Computed values

With PBE+D3(BJ), we obtain for a free-standing 2D crystal of WMoS4 in Pmmn (2-layer slab) a computed minimum vertical band gap of 1.654 eV. In experiments on bulk WMoS4 (alloy, P63/mmc), the smallest direct gap is 1.85 eV (photoluminescence).

With HSE06@PBE, we obtain for GeSiO4 in P-421m a computed minimum vertical band gap of 4.615 eV.

Calculations on a free-standing 2D crystal of W4S7Te in Cm (2-layer slab) with WC yield a computed minimum vertical band gap of 1.123 eV.

Calculations on a sheet of HfSeS in P3m1 (1 layer) with HSE06@PBE yield a computed minimum vertical band gap of 2.595 eV.

Calculations on Mo2SeTe3 in P21/m with r2SCAN+rVV10 yield a computed minimum vertical band gap of 0.978 eV.

With RPBE, we obtain for the HgZnSe2 (11-20) surface in P3m1 (t_film = 4.1 Å) a computed minimum vertical band gap of 2.230 eV.

With HSEsol, we obtain for a free-standing 2D crystal of Bi2OS2 in P4/nmm (1L) a computed minimum vertical band gap of 1.231 eV. In experiments on Bi2OS2 (P4/nmm), the optical gap is 0.99 eV (from a Tauc plot that assumes a direct transition, at an unstated temperature, by diffuse reflectance, on a powder).

Calculations on B1 NaH with HSE06@PBE yield a computed minimum vertical band gap of 5.815 eV.

Calculations on the Li2HfO3 (010) surface in C2/c (t_film = 8.9 Å) with HSE06@PBE yield a computed minimum vertical band gap of 4.827 eV.

Calculations on a sheet of BiSbSeTe2 in Pm (2 layers) with DFT-LDA yield a computed minimum vertical band gap of 0.440 eV.

Calculations on Li2AgBr3 in C2/m with PBE0@PBE yield a computed minimum vertical band gap of 4.917 eV.

With GGA-PBEsol, we obtain for the CdSnSb2 (11-20) surface in R3m (t_film = 4.7 Å) a computed minimum vertical band gap of 0.750 eV.

Calculations on the zinc blende ZnS (110) surface in F-43m (t_film = 9.6 Å) with HSE06@PBE yield a computed minimum vertical band gap of 3.443 eV. Experiment gives bulk ZnS (sphalerite, F-43m) a band gap of 3.7 eV (0 K).

With HSE, we obtain for galena (PbS) in Fm-3m a computed minimum vertical band gap of 0.792 eV. Experiment gives it a smallest direct gap of 0.41 eV (rocksalt, 300 K, direct).

Calculations on a free-standing 2D crystal of GeSb2Te4 in R3m (1L) with HSE yield a computed minimum vertical band gap of 0.680 eV.

With PBE+D3(BJ), we obtain for a free-standing 2D crystal of Ga2TeSe in P-3m1 (3-layer slab) a computed minimum vertical band gap of 0.903 eV. Measurements on GaTe0.5Se0.5 (alloy, monoclinic, C2/m) find a band gap of 1.8 eV (nanostructure, photoluminescence).

Calculations on the alpha-quartz SiO2 (0001) surface in P3121 (t_film = 9.2 Å) with PBE0@PBE yield a computed minimum vertical band gap of 6.309 eV. When bulk SiO2 (P42/mnm) is measured, the optical gap is 8.75 eV (single crystal, 290 K, optical absorption threshold).

With HSE06@PBE, we obtain for BaHgO2 in R-3m a computed minimum vertical band gap of 4.192 eV.

Calculations on a free-standing 2D crystal of InTeI in P21/c (2-layer slab) with HSE06@PBE yield a computed minimum vertical band gap of 2.080 eV.

With HSE06@PBE, we obtain for the CsNa2BO3 (100) surface in Pmmn (t_film = 8.8 Å) a computed minimum vertical band gap of 3.417 eV.

Calculations on a (010) film of RuTe2 (about 13 Å thick, with S for the outermost Te) with GGA-PBE (remark: doubtful: the gap is so narrow that the bands may be crossed or inverted) yield a computed minimum vertical band gap of 0.565 eV.

With RPBE, we obtain for a free-standing 2D crystal of SnGeSeTe in Pm (1L) a computed minimum vertical band gap of 0.809 eV.

With HSE06@PBE, we obtain for the Pb2SSe (11-20) surface in R3m (t_film = 4.2 Å) a computed minimum vertical band gap of 2.422 eV. Experiment gives bulk PbS0.5Se0.5 (alloy, Fm-3m) a band gap of 0.33 eV (300 K).

Calculations on the Hf2P2S (10-11) surface in P-3m1 (t_film = 6.2 Å) with HSE06@PBE yield a computed minimum vertical band gap of 1.239 eV.

Calculations on the Li4NH (110) surface in I41/a (t_film = 5.1 Å) with HSE06@PBE yield a computed minimum vertical band gap of 2.668 eV.

With GGA-PBE, we obtain for the Sc2TiSiO7 (010) surface in Cm (t_film = 4.4 Å) a computed minimum vertical band gap of 3.204 eV.

Calculations on the MgHgSe2 (11-20) surface in R3m (t_film = 6.4 Å) with r²SCAN yield a computed minimum vertical band gap of 1.764 eV.

Calculations on the Al2SeS (100) surface in Pmn21 (t_film = 7.5 Å) with HSE06@PBE yield a computed minimum vertical band gap of 2.073 eV.

With r²SCAN, we obtain for a free-standing 2D crystal of α-GeSe in Pnma (2-layer slab) a computed minimum vertical band gap of 1.216 eV. In the lab, GeSe (Pnma) shows a smallest direct gap of 1.52 eV (nanostructure, 4 layers, diffuse reflectance).

Calculations on SnO in Pmn21 with r2SCAN+D3(BJ) yield a computed minimum vertical band gap of 2.356 eV. Measurements on SnO (P4/nmm) find a smallest direct gap of 2.5 eV.

With HSE06@PBE, we obtain for the Mg3Zn2O5 (010) surface in Immm (t_film = 6.4 Å) a computed minimum vertical band gap of 4.116 eV.

With GGA-PBE, we obtain for the Ga2AlAsSb2 (100) surface in Imm2 (t_film = 4.3 Å) a computed minimum vertical band gap of 0.848 eV.